First-principles data

DFT-HSE06 gives polar Pca2₁ ZrO2 containing Lu on 6.25% of cation sites together with compensating O-site vacancies on 1.56% of O sites (stress-free, one quasi-random Zr30Lu2O63 cell) (remark: not checked against measurements) a lattice constant a of 5.273 angstrom, a cell parameter b of 5.069 angstrom and a lattice constant c of 5.106 angstrom.
DFT-r2SCAN gives Sc-substituted GaN in the layered hexagonal phase, kept flat, with Sc at 12.5% cation-site occupancy (stress-free, one quasi-random Ga42Sc6N48 cell) a lattice constant a of 3.359 angstrom and a lattice constant c of 4.667 angstrom.
DFT-HSE06 predicts that polar orthorhombic (Pca21) ZrO2 with Lu on 3.12% of the cation sites and Ta on 3.12% of the cation sites (stress-free, one quasi-random Zr30LuTaO64 cell) (remark: not checked against measurements) has a lattice constant a of 5.270 angstrom, a cell parameter b of 5.058 angstrom and a lattice constant c of 5.085 angstrom.
r²SCAN+rVV10 gives rutile TiO2 with 3 Sn for Ti in 8 formula units (one quasi-random cell, stress-free, space group Imm2, the ideal rutile cell's axes a ≤ b) (remark: not checked against measurements; functionals give different space groups) an a of 4.656 angstrom, a unit-cell edge length b of 4.656 angstrom, a lattice parameter c of 3.045 angstrom, a formula-unit volume of 33.01 Å3 and a largest deviation of α, β or γ from 90° of 0.3 °.
DFT-r2SCAN predicts that cubic zinc-blende GaN with 25% of the cations substituted by Ca and 25% by Ti (stress-free, one quasi-random Ga24Ca12Ti12N48 cell) (remark: not checked against measurements) has a lattice constant a of 4.708 angstrom.
DFT-r2SCAN predicts that selenium-substituted ZnO in the wurtzite structure at an anion-site concentration of 2.08% (stress-free, Zn48O47Se cell) (remark: not checked against measurements) has a lattice constant a of 3.250 angstrom and a lattice constant c of 5.238 angstrom.
DFT (LDA) predicts that (Al + Cl)-doped rutile TiO2 (8-f.u. cell, 1 Ti replaced with Al, 1 O replaced with Cl) (lowest arrangement found, stress-free, space group Cm, the ideal rutile cell's axes a ≤ b) (remark: not checked against measurements) has an a of 4.612 angstrom, a unit-cell edge length b of 4.612 angstrom, a lattice parameter c of 2.941 angstrom, a formula-unit volume of 31.23 Å3 and a largest deviation of α, β or γ from 90° of 3.2 °.
DFT-HSE06 predicts that Y-doped polar orthorhombic (Pca2_1) ZrO2 with Y on 6.25% of cation sites, compensating vacancies on 1.56% and uncompensated vacancies on 1.56% of the O sites (stress-free, one quasi-random Zr30Y2O62 cell) (remark: not checked against measurements) has a lattice constant a of 5.272 angstrom, a cell parameter b of 5.070 angstrom and a lattice constant c of 5.105 angstrom.
DFT-r2SCAN gives antiperovskite Sc3PbB an a of 4.671 angstrom. In the lab, it shows a = 4.622 Å (diffraction).
DFT (LDA) gives Zn+Mo co-substituted rocksalt GaN (cation-site fractions: 6.25% Zn, 2.08% Mo) (stress-free, one quasi-random Ga44Zn3MoN48 cell) (remark: not checked against measurements) a lattice constant a of 4.195 angstrom.
DFT-r2SCAN predicts that polar Pca2₁ HfO2 containing Sr on 3.12% of cation sites together with compensating O-site vacancies on 1.56% of O sites ((001) film at +1% biaxial strain, one quasi-random Hf31SrO63 cell) (remark: not checked against measurements) has a lattice constant a of 5.312 angstrom, a cell parameter b of 5.086 angstrom and a lattice constant c of 5.054 angstrom.
DFT (LDA) gives polar orthorhombic (space group No. 29) ZrO2 co-substituted with Al (6.25% of cation sites) and Ga (6.25% of cation sites) plus compensating O-site vacancies (3.12% of O sites) (stress-free, one quasi-random Zr28Al2Ga2O62 cell) (remark: not checked against measurements; the polar phase is strongly distorted) a lattice constant a of 5.191 angstrom, a cell parameter b of 4.993 angstrom and a lattice constant c of 5.020 angstrom.
DFT (LDA) predicts that polar Pca2₁ HfO2 containing Sc on 18.8% of cation sites together with compensating O-site vacancies on 4.69% of O sites (stress-free, one quasi-random Hf26Sc6O61 cell) (remark: not checked against measurements; the polar phase is strongly distorted; a more distorted form of the stress-free polar phase is lower) has a lattice constant a of 5.099 angstrom, a cell parameter b of 4.993 angstrom and a lattice constant c of 5.013 angstrom.
DFT-PBEsol gives β-MgPd3 [Pm-3m] an a of 3.9062 angstrom.
DFT-PBEsol predicts that Ga-doped rocksalt Al0.75Sc0.25N with 50% of the cation sites substituted (stress-free, one quasi-random Ga24Sc12Al12N48 cell) has a lattice constant a of 4.253 angstrom.
DFT (LDA) gives zinc blende Al0.83Sc0.17N with O on 12.5% of the anion sites and compensating vacancies on 4.17% of the cation sites (stress-free, one quasi-random Al38Sc8N42O6 cell) (remark: not checked against measurements) a lattice constant a of 4.401 angstrom.
DFT-PBEsol gives AlN in the layered hexagonal phase constrained flat, with anion-site O at 6.25% and compensating cation vacancies at 2.08% of cation sites (stress-free, Al47N45O3 cell) (remark: not checked against measurements) a lattice constant a of 3.301 angstrom and a lattice constant c of 4.131 angstrom.
DFT-r2SCAN gives LaCuSb2 [P4/nmm] (remark: without dispersion, so weakly bound layers or chains may lie too far apart) an a of 4.370 angstrom and a lattice parameter c of 10.532 angstrom. As measured, it has a = 4.367, c = 10.373 Å (295 K, powder XRD with Si standard).
DFT-r2SCAN gives cubic Laves phase Al2La an a of 8.134 angstrom. As measured, it has a = 8.13 Å (MgCu2 type).
DFT-r2SCAN gives O-doped wurtzite GaN with O on 6.25% of anion sites and charge-compensating vacancies on 2.08% of cation sites (stress-free, Ga47N45O3 cell) (remark: not checked against measurements) a lattice constant a of 3.185 angstrom and a lattice constant c of 5.178 angstrom.
r²SCAN+rVV10 gives wurtzite ZnO with Ge on 4.17% of the cation sites and compensating vacancies on 4.17% of the cation sites (stress-free, one quasi-random Zn44Ge2O48 cell) (remark: not checked against measurements) a lattice constant a of 3.225 angstrom and a lattice constant c of 5.186 angstrom.
r²SCAN+rVV10 predicts that cubic zinc-blende AlN with 8.33% of the cations substituted by Ca and 4.17% by V (stress-free, one quasi-random Al42Ca4V2N48 cell) (remark: not checked against measurements) has a lattice constant a of 4.440 angstrom.
DFT-r2SCAN predicts that wurtzite AlN containing 16.7 at.% yttrium relative to total cations ((0001) film at -2% biaxial strain, one quasi-random Al40Y8N48 cell) (remark: not checked against measurements) has a lattice constant a of 3.164 angstrom and a lattice constant c of 5.164 angstrom.
DFT (LDA) gives La/P co-substituted anatase TiO2 with 1 La and 1 P on the Ti sublattice per 8 f.u. (lowest arrangement found, stress-free, space group P1, the ideal anatase cell's axes a ≤ b) (remark: not checked against measurements; the anatase cell is probably only metastable; the anatase cell is partly reconstructed) an a of 3.775 angstrom, a unit-cell edge length b of 3.836 angstrom, a lattice parameter c of 10.160 angstrom, a formula-unit volume of 36.59 Å3 and a largest deviation of α, β or γ from 90° of 4.9 °.
RPBE predicts that hcp ruthenium has an a of 2.734 angstrom and a lattice parameter c of 4.312 angstrom. In the lab, it shows a = 2.7, c = 4.27 Å (hcp, 293 K).
r²SCAN+rVV10 gives wurtzite-structure GaN containing 4.17 at.% strontium and 4.17 at.% titanium relative to total cations (stress-free, one quasi-random Ga44Sr2Ti2N48 cell) (remark: not checked against measurements) a lattice constant a of 3.214 angstrom and a lattice constant c of 5.210 angstrom.
DFT-r2SCAN gives Li3Al2 [R-3m] an a (hexagonal axes) of 4.451 angstrom and a c (hexagonal axes) of 14.153 angstrom.
DFT-r2SCAN gives titanium carbide (TiC) [Fm-3m] an a of 4.328 angstrom and a formation energy from the elements (against diamond) of -1.04 eV per atom. As measured, TiC (Fm-3m) has a = 4.327 Å (NaCl type, 298 K).
DFT-r2SCAN gives K2Ni12As7 [P-6] an a of 9.472 angstrom and a lattice parameter c of 3.796 angstrom. Experimentally, it has a = 9.429, c = 3.743 Å (diffraction).
DFT-PBEsol predicts that Pca2₁ ZrO2 with 3.12% Sc on cation sites and 1.56% Cl on anion sites (stress-free, one quasi-random Zr31ScO63Cl cell) (remark: not checked against measurements) has a lattice constant a of 5.269 angstrom, a cell parameter b of 5.062 angstrom and a lattice constant c of 5.080 angstrom.
DFT-r2SCAN predicts that wurtzite Zn0.67Mg0.33O with Se on 8.33% of the anion sites (stress-free, one quasi-random Zn32Mg16O44Se4 cell) (remark: not checked against measurements) has a lattice constant a of 3.305 angstrom and a lattice constant c of 5.282 angstrom.
DFT-PBEsol predicts that cubic (B1) AlN with 12.5% Be on the cation sublattice and 4.17% compensating vacancies on the N sublattice (stress-free, one quasi-random Al42Be6N46 cell) (remark: not checked against measurements) has a lattice constant a of 4.032 angstrom.